TlAlSe2 (I4/mcm): theory against experiment

Lattice constant a
- calculated, LDA: 7.862 Å
- calculated, PBEsol: 7.981 Å
- experiment: 8.131 Å

Lattice constant c
- calculated, PBEsol: 6.324 Å
- calculated, LDA: 6.254 Å
- experiment: 6.325 Å